DFT results

crystal, space group, case, lab value, method, remark, result
half-Heusler BiNiY, F-43m, -, -, DFT-PBE, -, lowest optical phonon frequency at Γ (imaginary shown as negative) 143.6 cm-1
Ti₅HfC₃N₃, Pm, +4.5% shear strain between [001] and [010], -, WC, -, electronic density of states near the Fermi level (within about 0.4 eV) 0.309 states/eV per atom; ΔE vs. the undeformed cell 13.31 meV/atom; shear stress 9.451 GPa
BiNa₃O₄, I-42m, -, -, DFT (LDA), without LO-TO splitting, highest phonon wavenumber at q = 0 (without LO–TO splitting) 610 cm-1
CoCu2, C2/m, -, -, DFT-PBEsol, -, cell volume per atom 11.1 Å^3/atom
ZnCd₃SeTe₃, R3m, at 1.5 GPa, -, DFT-r2SCAN, -, cell parameter a 4.432 angstrom; cell length c 43.66 angstrom; density 5.797 g/cm³; average nearest-neighbor distance 2.674 angstrom; shortest Te–X distance (X in the first shell) 2.622 angstrom; maximum distance from Te to its first-shell neighbors 2.814 angstrom
ferroelectric lithium tantalate, -, -, -, SevenNet-l3i5+D3(BJ) (machine-learned potential), -, lowest optical phonon frequency at Γ (imaginary shown as negative) 134.1 cm-1
Sn₂Mo₃Hf₃, R32, -2.4% biaxial strain in the (11-20) plane, -, DFT-r2SCAN, -, theoretical band gap Eg 0.00 eV
In₄ClSe₂S, Cm, -, -, DFT-PBE, -, density 4.878 g/cm³; average nearest-neighbor distance 2.788 angstrom; cell parameter a 11.43 angstrom; lattice parameter b 6.873 angstrom; cell length c 8.235 angstrom; lattice angle β of the conventional cell 133.9 deg
GeSiCSn, P3m1, -, -, DFT-PBE, -, cell volume per atom 19.0 Å^3/atom
W₃Ti₃C₅, Cm, +1.6% biaxial strain in the (001) plane, -, DFT-PBEsol, -, cell volume per atom 11.1 Å^3/atom
Sn₃Ti₂O₁₀, P-42₁m, -, -, DFT-PBE, -, harmonic mean of the directional hole effective masses 2.396 m₀; relative energy vs. Cmm2 ordering -8.551 meV/atom
RuZrSr₂O₆, P4/mmm, -1% uniaxial strain along [001], -, SevenNet-l3i5 (machine-learned potential), -, cell volume per atom 13.6 Å^3/atom
SnIn₃Cu₄, Pmm2, -, -, PET-OMat-S (machine-learned potential), -, lowest optical phonon frequency at Γ (imaginary shown as negative) 46.50 cm-1
NiVSi, F-43m, on the lattice of TaNiSi, -, PET-OMat-S (machine-learned potential), -, incompressibility 97 GPa
InGaP2, Pmn21, -0.75% biaxial strain in the (001) plane, -, DFT-PBE, doubtful, "relative permittivity εr (electronic contribution, averaged over directions) 11.13; isotropically averaged refractive index n(λ → ∞) 3.336"
TaNb5C2N4, C2/m, +1.6% biaxial strain in the (010) plane, -, DFT-PBE, -, electronic density of states near the Fermi level (within about 0.4 eV) 0.390 states/eV per atom; ΔE vs. the undeformed cell 9.158 meV/atom; average in-plane stress (σxx + σyy)/2 (tensile > 0) 8.190 GPa
Ga₄PN₃, P-43m, -, -, HSEsol, -, theoretical min. direct gap 0.646 eV
MnMgTe₂, Pmn2₁, -, -, DFT-PBE, not the ground state, density 4.166 g/cm³; average nearest-neighbor distance 2.764 angstrom; cell parameter a 4.572 angstrom; lattice parameter b 7.852 angstrom; cell length c 7.427 angstrom; mean Mn-site bond distance (CN = 4) 2.759 angstrom
Rb6TiVO7, Pc, -, -, PBE+U, -, heat of formation -2.30 eV/atom
WVS2Se2, P3m1, "+2.4% biaxial strain in the (0001) plane, other dimensions held", -, rev-vdW-DF2, -, electronic density of states near the Fermi level (within about 0.2 eV) 0.335 states/eV per atom; spin polarization ratio near the Fermi energy -54.14 %; maximum local spin moment 0.746 μB; ΔE vs. the undeformed cell 14.81 meV/atom; average in-plane stress (σxx + σyy)/2 (tensile > 0) 5.102 GPa
potassium iodide (KI), Cmcm, -, KI (Fm-3m): volume = 43.78 Å³/atom (diffraction), DFT-r2SCAN, -, cell volume per atom 42.1 Å^3/atom
AlGa₃P₃Sb, Pmm2, -, -, r2SCAN+D3(BJ), -, theoretical band gap Eg 1.08 eV
Pt₂GeSi, P4/mmm, on the lattice of Ni2GeSi, -, DFT-PBE, -, electronic density of states near the Fermi level (within about 0.2 eV) 0.341 states/eV per atom; mean Fermi speed 8.624 10⁵ m/s
Zn₂Pb₂SSe₃, Pm, -, -, PET-OMat-S (machine-learned potential), without LO-TO splitting, highest phonon wavenumber at q = 0 (without LO–TO splitting) 245 cm-1
Pt₄TiZr₃Si₄, Pm, -, -, DFT-r2SCAN, "doubtful: the average over energy may be far from the value at the Fermi level itself, and can even change the other way", electronic density of states near the Fermi level (within about 0.4 eV) 0.287 states/eV per atom
2H-SnS2, P-3m1, +0.8% biaxial strain in the (0001) plane, "unstrained SnS2 (CdI2 type, P-3m1): smallest direct gap = 2.88 eV (single crystal, forbidden direct transitions, optical absorption)", GLLB-SC, -, theoretical min. direct gap 2.617 eV
Zn₄CdSTe₄, Imm2, -, -, Stillinger-Weber (force field), -, cell volume per atom 27.5 Å^3/atom
TaMo3N4, P2/m, -, -, PET-OMAD-S (machine-learned potential), -, lowest optical phonon frequency at Γ (imaginary shown as negative) -149.7 cm-1
trigonal selenium, -, +0.8% biaxial strain in the (10-10) plane, "unstrained Se (gray hexagonal, P3121): a = 4.366, c = 4.954 Å; unstrained Se (metallic, P3121): density = 4.79 g/cm³ (298 K)", PBE+D3(BJ), -, cell length c 5.174 angstrom; density 5.385 g/cm³; shortest Se–X distance (X in the first shell) 2.446 angstrom; maximum distance from Se to its first-shell neighbors 2.450 angstrom; strain perpendicular to the (10-10) plane -0.977 %
Al₂EuSi₂, P-3m1, +0.5% uniaxial strain along [0001], -, DFT-r2SCAN, -, maximum local spin moment 6.465 μB
rock salt sodium chloride, -, -, "band gap = 8.5 eV (NaCl structure, approximate value)", GW (G₀W₀@PBE), -, theoretical band gap Eg 8.14 eV
PdNiGe, P4/nmm, -, -, DFT-PBEsol, -, theoretical band gap Eg 0.00 eV